Se (P3121): theory against experiment

C44. Calculations give 46.5 GPa with PET-OMAD-S+D3(BJ) (machine-learned potential), 49.83 GPa with PBEsol+D4, 29.98 GPa with PET-OMat-S+D3(BJ) (machine-learned potential), 37.21 GPa with PBE+D3(BJ), 22.83 GPa with r²SCAN+rVV10, 26.57 GPa with PBE+D3, 38.3 GPa with DFT-PBEsol, 24.93 GPa with AM05, 40.57 GPa with PBE+D4 and 49.4 GPa with DFT (LDA). In the lab it is 14.8 GPa (trigonal, single crystal, 298 K), 18.3 GPa (single crystal) and 14.9 GPa (hexagonal, single crystal, 300 K).

Highest zone-center phonon (calculated without LO-TO splitting). Calculations give 206.6 cm⁻¹ with PBE+D3, 230.4 cm⁻¹ with r²SCAN+rVV10, 197.9 cm⁻¹ with PBE+D3(BJ)+SOC, 204.1 cm⁻¹ with revPBE+D3(BJ), 201.1 cm⁻¹ with DFT-PBEsol, 196.3 cm⁻¹ with optB88-vdW, 202.7 cm⁻¹ with PBE+D3(BJ), 219.8 cm⁻¹ with CHGNet 0.3.0+D3(BJ) (machine-learned potential), 207.2 cm⁻¹ with PET-OMat-S+D3(BJ) (machine-learned potential), 215.3 cm⁻¹ with PET-OMAD-S+D3(BJ) (machine-learned potential), 199 cm⁻¹ with PBEsol+D3(BJ), 197.9 cm⁻¹ with DFT (LDA) and 196.8 cm⁻¹ with rev-vdW-DF2. In the lab it is 237 cm⁻¹ (trigonal selenium, single crystal, A1, Raman), 29.5 meV, or 238 cm⁻¹ (trigonal, A1 mode, Raman) and 233 cm⁻¹ (trigonal, vibrational spectroscopy).

C33. Calculations give 86.08 GPa with AM05, 103.4 GPa with DFT-PBEsol, 117 GPa with DFT (LDA), 90.91 GPa with PET-OMAD-S+D3(BJ) (machine-learned potential), 70.63 GPa with PET-OMat-S+D3(BJ) (machine-learned potential), 100.6 GPa with PBE+D4, 90.3 GPa with r²SCAN+rVV10, 98.57 GPa with PBE+D3(BJ), 87.11 GPa with PBE+D3 and 118.7 GPa with PBEsol+D4. Measurements give 74.1 GPa, 83.6 GPa (single crystal) and 76.1 GPa (trigonal, single crystal, 298 K).

Band gap. Calculations give 0.45 eV with rev-vdW-DF2, 1.48 eV with PBE0+D4+SOC, 0.35 eV with PBE+D4+SOC, 0.43 eV with DFT-PBE, 0.65 eV with DFT-r2SCAN, 0.37 eV with WC, 0.25 eV with LDA+SOC, 0.57 eV with PBE+D3, 0.64 eV with vdW-DF2, 0.37 eV with DFT-PBEsol, 0.79 eV with mBJ, 0.45 eV with PBE+D3(BJ), 0.34 eV with DFT (LDA) and 1.07 eV with DFT-HSE06. Measurements give 1.84 eV (gray, helical chains), 1.81 eV and 1.79 eV (hexagonal (grey, metallic), 300 K).

C11. Calculations give 34.61 GPa with PET-OMat-S+D3(BJ) (machine-learned potential), 16.47 GPa with AM05, 52.61 GPa with PBEsol+D4, 53.51 GPa with DFT (LDA), 36.97 GPa with DFT-PBEsol, 51.72 GPa with PET-OMAD-S+D3(BJ) (machine-learned potential), 40.41 GPa with PBE+D4, 35.7 GPa with PBE+D3(BJ), 22.61 GPa with r²SCAN+rVV10 and 23.79 GPa with PBE+D3. Experiment gives 18.7 GPa (hexagonal, single crystal, 300 K), 18.6 GPa (trigonal, single crystal, 298 K) and 19.8 GPa (at room temperature, on a single crystal).

Shear modulus. Calculations give 14.79 GPa with PET-OMat-S+D3(BJ) (machine-learned potential), 25.87 GPa with PBEsol+D4, 18.97 GPa with PBE+D3(BJ), 29.55 GPa with PBEsol+D3(BJ), 21.23 GPa with PBE+D4, 26.44 GPa with DFT (LDA), 14.74 GPa with PET-OMAD-S+D3(BJ) (machine-learned potential), 11.19 GPa with r²SCAN+rVV10, 11.89 GPa with AM05, 19.63 GPa with DFT-PBEsol and 14.4 GPa with PBE+D3. Measurements give 9 GPa.

Lattice constant c. Calculations give 5.124 Å with DFT (LDA), 5.133 Å with PBE+D3(BJ), 5.128 Å with DFT-PBEsol and 5.163 Å with rev-vdW-DF2. Experiment gives 4.959 Å (gray, hexagonal), 4.954 Å (gray hexagonal) and 4.95 Å (gray (hexagonal)).

Young's modulus. Calculations give 37.08 GPa with PET-OMat-S+D3(BJ) (machine-learned potential), 34.67 GPa with PBE+D3, 48.06 GPa with DFT-PBEsol, 28.42 GPa with AM05, 51.47 GPa with PBE+D4, 46.3 GPa with PBE+D3(BJ), 64.73 GPa with DFT (LDA), 28.41 GPa with r²SCAN+rVV10, 63.44 GPa with PBEsol+D4, 39.71 GPa with PET-OMAD-S+D3(BJ) (machine-learned potential) and 72.27 GPa with PBEsol+D3(BJ). Measurements give 23.4 GPa (trigonal, isotropic value calculated from elastic data).

Hole mobility at 300 K. Calculations give 73.27 cm²/(V s) with PBEsol on HSE06 bands with spin–orbit coupling. Experiment gives 0.15 cm²/(V s) (trigonal, single crystal, 1e+14 carriers per cm³, 298 K, Hall mobility, approximate, thermally activated mobility, not lattice-limited, Hall effect and conductivity) and 5 cm²/(V s) (gray, 298 K).

Density. Calculations give 5.066 g/cm³ with rev-vdW-DF2, 5.367 g/cm³ with PBE+D3(BJ) and 5.451 g/cm³ with DFT-PBEsol. In the lab it is 4.79 g/cm³ (hexagonal (metallic)) and 4.8 g/cm³ (grey, 298 K).